First-principles data

At the PBE+D3 level, orthorhombic zinc monoantimonide shows a volume of 24 Å³ per atom. As measured, it has a volume of 24.41 Å³/atom (diffraction). According to rVV10, A15 V3Si [Pm-3n] has a net moment of 0.0 μB per atom. According to PBE, C14 TiCr2 [P63/mmc] has an elastic constant C33 of 293 GPa, an elastic constant C44 of 57.8 GPa and an elastic constant C66 of 87.5 GPa. At the PBE+D3 level, holmium manganite (HoMnO3) [No. 185] (remark: in its own antiferromagnetic order; 4f moments left out) shows a net moment of 0.0 μB per atom.